crystal; symmetry; system; measured; theory; remark; calculated bandgap [eV]
Fe2CoGe; P4/mmm; -1% biaxial strain in the (100) plane; -; r²SCAN+rVV10; -; 0.0
LaSi2Al2; I4/mmm; on the lattice of LaGa2Al2; -; GGA-PBEsol; -; 0.0
TaNa2RbSe4; I-42m; pressurized to 2 GPa; -; LC-ωPBE+SOC; -; 7.5
SnC; P42/mnm; -; -; HSE06 hybrid DFT; -; 1.9
Ga5NP4; Imm2; -; -; HSE06 hybrid DFT; -; 1.1
YAgCs2Cl6; Fm-3m; -; -; DFT-LDA; -; 3.5
CsRbCaBrI3; Imm2; -; -; GGA-PBEsol; -; 3.8
VTeSe; P2/m; -; -; HSE06+D3(BJ); -; 0.0
HgCdMgSeTe2; P1; -; -; HSE06 hybrid DFT; -; 1.4
Zn2Hg2MgS5; Imm2; -; -; MVS; -; 1.8
L12 Ni3Mn; -; -1% strain applied along the [110] axis; unstrained Ni3Mn (ordered fcc, Pm-3m): band gap = 0 eV (metallic, no gap); rVV10+SOC; -; 0.0
Al2In3P4Sb; Imm2; +0.8% strain applied along the [100] axis; -; DD-r²SCANH; -; 1.5
AgKRb4Te2H2; I4/mmm; -; -; HSE06 hybrid DFT; -; 1.5
Cd2Mg2STe3; Cm; pressurized to 0.5 GPa; -; HSEsol; -; 2.1
NaSe; R3m; lattice parameters set to NaS values; -; GGA-PBEsol; -; 0.2
Cu2NaKTeSe; C2/m; -; -; HSE06 hybrid DFT; -; 1.3
Cd3Hg2S4Te; Imm2; +3% biaxial strain in the (100) plane; -; HISS+SOC; -; 0.7
SnTiBa2O6; Fm-3m; -; -; SCAN; -; 3.4
AgCaSbO4; I-4; -; -; HISS; doubtful: it relaxed to a cell whose proportions differ from the given one's by over 8%; 3.8
YBS3; C2/m; -; -; HSE06 hybrid DFT; -; 2.4
In2C; P63/mmc; -; -; r2SCAN meta-GGA; -; 0.0
ordered Mg0.5Zn0.5O; R-3m; [0001]–[11-20] shear strain: +3.6%; Mg0.5Zn0.5O (alloy): band gap = 4.5 eV (film, metastable solid solution); HSE06 hybrid DFT; -; 4.4
AuKO2; Cmcm; (001)-plane biaxial strain: +0.75%; -; r²SCAN+D4; -; 1.8
GeAsSe; Pnna; -; -; RS-DDH; -; 2.2
Ga2Cu2TeSe3; C2; -; -; r²SCANh; -; 1.2
MgTiIrIn; F-43m; -; -; GGA-PBEsol; -; 0.9
L12 Pd3Cr; -; [110]–[001] shear strain: +2.25%; -; r²SCAN+rVV10; not the ground state; 0.0
MoSi2-type AlCr2; -; (110)-plane biaxial strain: +1.6%; -; optB88-vdW; -; 0.0
NaS2F2; C2/m; -; -; WC; -; 0.0
AlB2-type NbB2; P6/mmm; +1.6% biaxial strain in the (10-10) plane, other dimensions held; unstrained NbB2 (P6/mmm): band gap = 0 eV (a metal, no gap); rev-vdW-DF2; -; 0.0
Y3Au2In; P4/mmm; -; -; LAK; -; 0.0
ordered GeSe0.5Te0.5; R3m; -; -; rev-vdW-DF2; -; 0.3